Computed values

crystal	space group	case	measured	method	remark	result
Mg2AuAs	Fm-3m	-	-	MACE-MPA-0 (machine-learned potential)	-	volume 19 A^3/atom
ordered Sr0.5Ca0.5Se0.5Te0.5	R3m, no. 160	-	-	PET-OMat-S+D3(BJ) (machine-learned potential)	without LO-TO splitting	highest optical phonon frequency at Γ 210 cm^-1
YPt3P	I4mm	-	-	HSE06	-	computed energy band gap 0.0 eV
Cd4ScZr3	I4mm, no. 107	at the lattice parameters of Zr3ScAu4	-	OFR2	-	D(E) averaged from about 0.2 eV below to about 0.2 eV above EF 0.539 states/eV per atom
Pb2CaBr6	C2/m, no. 12	-	-	HSE06	-	computed energy band gap 4.1 eV
BiTa2K3O9	P-3m1, no. 164	under biaxial strain of +2.25% in the (0001) plane, other dimensions fixed	-	PBEsol	-	computed Eg (direct) 1.258 eV
Rb2H2S	C2/c, no. 15	at the lattice parameters of K2H2S	-	G0W0+BSE	-	electron–hole binding energy of the lowest direct excitonic state 0.745 eV; excitation energy of the lowest-lying bright excitonic state 5.120 eV; n at 589 nm including e–h interaction 1.946
anatase HfO2	I41/amd, no. 141	at p = 12 GPa	HfO2 (monoclinic, P21/c) at ambient pressure: smallest direct gap = 5.61 eV (powder, 300 K, diffuse reflectance)	GLLB-SC	-	computed Eg (direct) 7.836 eV